First-principles data

Compound  Symmetry  Case  Theory  Remark  Result  lab value
Cu2Al3 (101)  I4/mmm, tetragonal  8.2 Å thick film  DFT (LDA)  -  density of states within about 0.2 eV of the Fermi level 0.379 states/eV per atom  -
Ti5C2N3  I4/mmm  -  DFT-PBEsol  -  density of states within about 0.4 eV of the Fermi level 0.331 states/eV per atom  -
Zn5HgS4Se2  Cm, monoclinic  -  DFT-PBEsol  -  volume 21.1 Å³ per atom  -
Li2TaNbO6 (010)  Amm2, orthorhombic  13.1 Å thick film  DFT (LDA)  -  electron affinity 4.67 eV  -
Ge3Si3N8  Pm, monoclinic  Al-on-Ge substitution (site 3 of 3), 16.7% Al-doped  DFT-PBE  -  lattice constant a 7.900 Å; lattice constant b 3.012 Å; lattice constant c 7.904 Å; mean distance from the doped site to its 4 nearest neighbours 1.839 Å; change in volume per atom 0.265 %  -
AlBN2 (11-20)  P3m1, trigonal  8.6 Å thick film  DFT (LDA)  -  ionization potential 5.38 eV  -
Bi3SbTe6  Cm  sheet, 1 layer  r2SCAN+rVV10  doubtful: it includes the strain energy of another functional's geometry  formation energy -0.17 eV per atom  -
In2Te5 (diindium pentatelluride)  I4/m, tetragonal  (100) slab, 4.0 Å thick film  PBE+D3(BJ)  doubtful: it includes the strain energy of another functional's geometry  surface energy 0.51 J/m²  -
diamond cubic silicon  -  -  PET-MAD-S 1.6 (machine-learned potential)  -  volume 20.2 Å³ per atom  volume 20.02 Å³/atom (298 K, diffraction)
NbV  -  slab model of the (100) surface, ~8 Å thick  DFT-PBE  doubtful  work function 3.59 eV  -
Hf4SeS7  -  atomically thin sheet  DFT-PBEsol  -  electron affinity 5.24 eV  -
TaRuO4  Cmmm, orthorhombic  -  DFT (LDA)  -  formation energy -2.25 eV per atom  -
BaSrLaRuO6  R3, rhombohedral  -  DFT-PBEsol  doubtful: the gap is so narrow that the bands may be inverted  mean electron effective mass 0.83 electron masses  -
In2PSb  P3m1, trigonal  -  PET-OMat-S (machine-learned potential)  -  volume 31.4 Å³ per atom  -
IrPtSi2 (010)  P21/m, monoclinic  8.9 Å thick film  DFT (r2SCAN)  doubtful: it includes the strain energy of another functional's geometry  surface energy 2.05 J/m²  -
InTe (indium monotelluride)  P-6m2, hexagonal  atomically thin sheet, 1L  PBE+D3(BJ)  -  mean distance to the nearest neighbour 2.824 Å; height between the outermost atoms 5.600 Å; lattice constant a 4.313 Å  -